Computed values

PBEsol run on Cd2Si3GeO10 (No. 2) (remark: without LO-TO splitting) finished: highest Γ-point phonon frequency = 975 cm-1
PBEsol run on In4GaAs2Sb3 (No. 160) finished: volume = 31 Å3/atom
MACE-MPA-0+D3(BJ) (machine-learned potential) run on Ca2AsPS6 (No. 146), under biaxial strain of +0.5% in the (0001) plane finished: lowest zone-centre optic mode frequency (negative when imaginary) = 58.18 cm-1
DD-PBE0 run on NaYSe2 (No. 164) finished: computed minimum vertical band gap = 3.665 eV
PBEsol run on IrCuAl4 (No. 12) finished: enthalpy of formation = -0.4 eV/atom
PBEsol+D3(BJ)+SOC run on InAuI2 (No. 12), [100] axis strained uniaxially by -1% finished: computed E_gap = 0.3 eV
r2SCAN run on Ta3Pd2 (No. 139), under biaxial strain of +1% in the (001) plane finished: relative change in the (001) interplanar spacing = -1.135 %
HISS run on PdAuAgIn (No. 119) finished: volume = 17 Å3/atom
PBEsol run on MgAl2O4 (Cmcm), +1% uniaxial strain along [001] finished: volume = 9 Å3/atom; vs lab value: unstrained MgAl2O4 (Fd-3m): volume = 9.87 Å³/atom (diffraction)
MGGAC run on MgCdSn2P2As2 (No. 1) finished: electron effective mass = 0.14 m₀
r2SCAN run on Pb2MnI6 (No. 162) finished: net magnetization = 0.6 μ_B/atom
PET-OMat-S (machine-learned potential) run on purple plague (AuAl2) (remark: without LO-TO splitting) finished: highest Γ-point phonon frequency = 231 cm-1
PBEsol run on MgCd2Zn3O6 (No. 156) finished: volume = 13 Å3/atom
evGW@r²SCAN run on SiC (P42/mnm), -3% uniaxial strain along [100], other dimensions held finished: computed E_gap = 3.2 eV; vs lab value: unstrained SiC (4H, P63mc): band gap = 3.2 eV (298 K)
PET-MAD-S 1.6 (machine-learned potential) run on KGaPH (No. 156) finished: enthalpy of formation = -0.5 eV/atom
mTASK run on Ca2CdZnTe4 (No. 82) finished: computed minimum vertical band gap = 3.880 eV
PET-OMat-S (machine-learned potential) run on Na2GeBr4 (No. 65) finished: enthalpy of formation = -1.3 eV/atom
r2SCAN run on MgMoN2 (No. 194), [0001] axis strained uniaxially by +2% finished: volume = 10 Å3/atom; vs lab value: unstrained MgMoN2 (P63/mmc): volume = 9.68 Å³/atom (298 K, diffraction)
r²SCAN+rVV10 run on CdSn2Br6 (No. 12) finished: orientationally averaged effective hole mass (harmonic average) = 0.815 m₀, VRH shear modulus G = 10.51 GPa, polycrystalline Young's modulus (Hill) = 26.75 GPa, maximum zone-centre vibrational frequency of the computational cell = 166.2 cm-1, ν (Hill average) = 0.272
r2SCAN run on BeGeSb2 (No. 122) finished: B_0 = 58 GPa
HSE06 run on beta-LuBO3 finished: computed E_gap = 7.0 eV
HSE06 run on ordered In0.6Al0.4As (No. 160), under 2 GPa pressure finished: computed minimum vertical band gap = 1.184 eV
HSE06 run on ordered GaP0.6As0.4 (No. 8), under 1 GPa pressure finished: computed E_gap = 2.1 eV; vs lab value: GaP0.6As0.4 (alloy, F-43m) at ambient pressure: band gap = 2.1 eV (300 K)
HSE03 run on CrB-type TaB (remark: without LO-TO splitting) finished: highest Γ-point phonon frequency = 605 cm-1
HISS run on TiAl (No. 8) finished: mean density of states in a window of roughly ±0.2 eV centred on E_F = 0.309 states/eV per atom
r²SCANh run on MgBe2P2 (P-3m1) finished: computed minimum vertical band gap = 3.674 eV
PBEsol run on KLi2F3 (No. 71), under biaxial strain of -1.6% in the (010) plane (remark: without LO-TO splitting) finished: highest Γ-point phonon frequency = 501 cm-1
SevenNet-0 (machine-learned potential) run on TiS (No. 189) (remark: without LO-TO splitting) finished: highest Γ-point phonon frequency = 375 cm-1
optPBE-vdW run on La3AuGa2 (No. 123) finished: mean density of states in a window of roughly ±0.2 eV centred on E_F = 0.949 states/eV per atom, VRH shear modulus G = 19.08 GPa, polycrystalline Young's modulus (Hill) = 51.36 GPa, elastic modulus C11 = 77.54 GPa, elastic modulus C12 = 43.43 GPa, elastic modulus C13 = 49.55 GPa
r²SCAN0 run on B8 MgTe finished: computed minimum vertical band gap = 3.840 eV; vs lab value: MgTe (zincblende, F-43m): band gap = 3.4 eV (direct, low temperature)
r²SCAN+rVV10 run on KNa4CuO2Se (No. 123), [001] axis strained uniaxially by +3% finished: energy difference ΔE with respect to the unstrained lattice = 4.680 meV/atom, uniaxial stress σ (positive in tension) = 2.332 GPa
MACE-MPA-0 (machine-learned potential) run on Hf2S (No. 194), under biaxial strain of +1.5% in the (0001) plane finished: lowest zone-centre optic mode frequency (negative when imaginary) = 63.63 cm-1